AuPS₂ (Cm) was studied in DFT (LDA) (remark: without LO-TO splitting), where its highest optical phonon frequency at Γ equals 632 cm⁻¹.

Cu5Ag3 (Amm2) was studied in EAM (force field) (remark: without LO-TO splitting), where its highest optical phonon frequency at Γ equals 216 cm⁻¹.

AlAgPdHf (F4̄3m) (5 GPa) was studied in DFT-HSE06 (remark: without LO-TO splitting), where its highest optical phonon frequency at Γ equals 239 cm⁻¹.

Hg₅Pb₃S₆Se₂ (P3m1) was studied in DFT-PBEsol (remark: without LO-TO splitting), where its highest optical phonon frequency at Γ equals 269 cm⁻¹.

scheelite-type BaMoO4 (I41/a) (-1.5% biaxial strain in the (001) plane) was studied in DFT-r2SCAN (remark: without LO-TO splitting), where its highest optical phonon frequency at Γ equals 913 cm⁻¹. Measurements on unstrained BaMoO4 (I41/a) find a highest zone-centre phonon of 892 cm⁻¹ (spontaneous Raman).

CuNa₂KO₂ (I4/mmm) was studied in DFT-PBEsol (remark: without LO-TO splitting), where its highest optical phonon frequency at Γ equals 634 cm⁻¹.

Within DFT-r2SCAN, In2As (P63/mmc) (remark: without LO-TO splitting) is found to have a highest optical phonon frequency at Γ of 122 cm⁻¹.

GaCoPdTi (F4̄3m) was studied in DFT-PBEsol (remark: without LO-TO splitting), where its highest optical phonon frequency at Γ equals 234 cm⁻¹.

Cu₂MgGeSe₄ (I4̄2m) was studied in PET-OMat-S (machine-learned potential) (remark: without LO-TO splitting), where its highest optical phonon frequency at Γ equals 283 cm⁻¹.

Mn₂BaP₂ (P3̄m1) was studied in DFT-PBEsol (remark: without LO-TO splitting), where its highest optical phonon frequency at Γ equals 382 cm⁻¹.

Within DFT-r2SCAN, InCdRbI₆ (P312) (remark: without LO-TO splitting) is found to have a highest optical phonon frequency at Γ of 146 cm⁻¹.

Within GFN1-xTB (tight binding), r-BN (3 GPa) (remark: without LO-TO splitting) is found to have a highest optical phonon frequency at Γ of 1269 cm⁻¹. As measured, BN (rhombohedral, ABC stacking, R3m) at ambient pressure has a highest zone-centre phonon of 1366 cm⁻¹ (powder, Raman spectroscopy).